DFT results

Calculations on SrNi2 intermetallic (space group Fd-3m) with r2SCAN yield a largest atomic moment of 0.16 μB, a magnetisation of 0.06 T, a size of the spin polarisation at Fermi level of 10 % and a lead of parallel spins over the best other order of 1 meV per magnetic atom.
With r2SCAN, we obtain for the lead zinc fluoride Pb8Zn3F22 (space group P-1) a magnetic moment of 0.00 μB/atom.
With r2SCAN+rVV10, we obtain for TiNH (space group F-43m) a theoretical band gap of 0.65 eV.
With a hybrid's calculation of manganese's light (HSE06 ΔSCF on r2SCAN+U's structure, scaled to measurement), we obtain for the lanthanum zirconium tantalum oxide LaZrTaO6 (space group P312) an energy of Mn⁴⁺'s ²E line of 1.86 eV.
Calculations on InTiSBr5 (space group P2/m) (orbitals: Br In S Ti) with r2SCAN+rVV10 yield a theoretical band gap of a free layer of 1.97 eV.
With PBE, we obtain for the niobium sulfide Nb3S7 (space group P-6) a magnetic moment of 0.00 μB/atom.
Calculations on SrPd2Si2 (space group I4/mmm) with r2SCAN+rVV10 yield a formation energy of -0.77 eV/atom.
With r2SCAN+rVV10, we obtain for the potassium beryllium oxide K2BeO2 (space group P2_1/c) a formation energy of -2.03 eV/atom.
With r2SCAN, we obtain for a (10-12)-oriented surface of terbium copper tin sulfide Tb3CuSnS7 (space group P6_3) (remark: may be polar) a surface energy of 0.73 J/m2.
Calculations on 10^18.92 cm⁻³ Cd-doped GaSb from growth at 400 °C and anion share 0.7 with HSE (33% exact exchange) defect energies in mass action (remark: in holes, at the solubility limit) yield a log10 of the doping limit per cm³ of 19.53.
With r2SCAN+rVV10, we obtain for anhydrite (CaSO4) (space group Cmcm) a theoretical least direct gap of 7.43 eV.
Calculations on ZrIrPt intermetallic (space group Pnma) with r2SCAN yield a volume of 16.7 Å³/atom.
With r2SCAN, we obtain for the praseodymium platinum phosphide PrPtP (space group P6_3/mmc) a volume of 20.7 Å³/atom.
Calculations on the scandium gallium aluminum oxide ScGa7Al2O15 (space group R-3) with HSE06 yield a theoretical band gap of 5.25 eV.
With r2SCAN, we obtain for the scandium zirconium vanadium silicide ScZrV2Si2 (space group P4mm) (remark: the magnetic order is undecided) a largest atomic moment of 0.65 μB, a magnetisation of 0.00 T, a size of the spin polarisation at Fermi level of 0.0 % and a lead of parallel spins over the best other order of -4 meV per magnetic atom.
With r2SCAN, we obtain for Tb2W2Si2C (space group C2/m) a volume of 19.7 Å³/atom.
With r2SCAN, we obtain for Zn-doped CuInSe2 (10^19 cm⁻³) grown at 850 °C with an anion share of 1 and a Cu share of 1 an acceptor level of 0.0386 eV.
With r2SCAN, we obtain for the lanthanum palladium arsenide LaPdAs (space group P6_3/mmc) a volume of 22.4 Å³/atom.
With r2SCAN, we obtain for Si in Ge(001) under −4% strain exposed to Bi at Δμ_Bi = −0.52 eV a surface energy of 0.955 J/m², a mean surface stress of -0.929 N/m, a distance to a phase boundary of 0.096 eV and a segregation energy of 0.0986 eV.
With r2SCAN, we obtain for Tc2Al2GeSi (space group C2) a theoretical band gap of 0.97 eV.
With r2SCAN+rVV10, we obtain for CsCl3 (space group Pnma) a formation energy of -1.33 eV/atom.
With HSE06+D3, we obtain for MoSeBr (space group F-43m) a magnetic moment of 0.00 μB/atom.
With r2SCAN, we obtain for LaGeAs (space group P2_1/m) (spin polarization neglected) a volume of 25.5 Å³/atom.
With r2SCAN, we obtain for the strontium scandium silicide SrSc4Si4 (space group Pmmn) a formation energy of -0.72 eV/atom.